Ta$_2$Fe$_2$TeSe$_5$ (space group Pm)
functional: rev-vdW-DF2
remark: not the ground state
density of states within about 0.4 eV of the Fermi level: 0.646 states/eV per atom
spin polarisation near the Fermi level: -30.52 %
largest spin moment on one atom: 2.353 μB

Mg3SSe2 (space group Immm)
functional: r²SCAN
bulk modulus: 71 GPa

Sn$_2$S$_3$Te (space group Pm)
functional: PET-OMat-S (machine-learned potential)
remark: doubtful: it includes the strain energy of another functional's geometry
formation energy: -0.26 eV per atom

Au$_5$Sc (space group F$\bar{4}$3m)
functional: GGA-PBEsol
volume: 18.3 Å³ per atom

SnSiS4 (space group I-4)
functional: HSE
formation energy: -0.55 eV per atom

KLiCdO2 (space group P3m1)
functional: DD-RSH-CAM
computed smallest direct gap: 3.917 eV

Be$_2$Si$_2$AsP$_3$ (space group C2)
functional: GGA-PBEsol
mean electron effective mass: 0.32 electron masses

HfS (space group P6$_3$/mmc)
functional: GGA-PBEsol
resistivity from phonons at 300 K (along c): 23.96 μΩ cm
electrons' mean free path at 300 K: 9.866 nm

hcp Ir (space group P6$_3$/mmc), ε$_{biax}$ = +2.4% in the (11$\bar{2}$0) plane
functional: PET-OMat-S (machine-learned potential)
volume: 15.0 Å³ per atom
experiment: unstrained Ir (Fm-3m): volume 14.15 Å³/atom (diffraction)

GaAlRb$_2$SiGe (space group Cm)
functional: r²SCANh
volume: 30.0 Å³ per atom

Pt$_8$Co (space group I4/mmm), ε$_{biax}$ = -0.75% in the (001) plane
functional: GGA-PBEsol
remark: without LO-TO splitting
highest zone-center phonon frequency: 190 cm⁻¹

Rh$_4$SrMg (space group F$\bar{4}$3m)
functional: PET-OMAD-S (machine-learned potential)
lowest optical phonon at the zone centre (negative if imaginary): 54.01 cm⁻¹

Al$_3$PdMg$_3$Ge$_2$ (space group P$\bar{6}$2m)
functional: revTPSS
volume: 17.3 Å³ per atom

Zn$_2$TlKF$_6$ (space group Fm$\bar{3}$m)
functional: optB88-vdW
bulk modulus: 77 GPa

NiCoW$_2$ (space group Pmm2)
functional: GGA-PBEsol
volume: 12.8 Å³ per atom

2H-MoTe$_2$, -1.5% axial strain in the [0001] direction
functional: LDA
volume: 23.4 Å³ per atom
experiment: unstrained MoTe2 (P63/mmc): volume 24.96 Å³/atom (diffraction)

As$_2$Ga$_2$AlSb$_5$ (space group R3m)
functional: LDA
volume: 29.9 Å³ per atom

GaPtV (space group F$\bar{4}$3m)
functional: vdW-DF3-opt1
computed smallest direct gap: 0.319 eV

MgNa$_2$SiTe$_4$ (space group I$\bar{4}$2m)
functional: HSE
volume: 29.5 Å³ per atom

Na$_2$KSb (space group R3m)
functional: OFR2
volume: 36.8 Å³ per atom

Ga$_4$Rh$_3$Ru (space group P4/mmm)
functional: GGA-PBEsol
formation energy: -0.64 eV per atom

HfZrPt2Ga4 (space group Amm2), at 12 GPa
functional: MACE-MPA-0 (machine-learned potential)
volume: 15.9 Å³ per atom

In2Ga3As4P (space group Cm)
functional: GGA-PBEsol
volume: 24.2 Å³ per atom

Co$_3$RhRu$_2$Ta$_2$ (space group C2/m)
functional: PET-OMat-S (machine-learned potential)
volume: 13.6 Å³ per atom